[DFT (r2SCAN)] w-BN: mean atomic volume = 5.9 Å3/atom [experimental value: BN (F-43m): volume = 5.91 Å³/atom (diffraction)]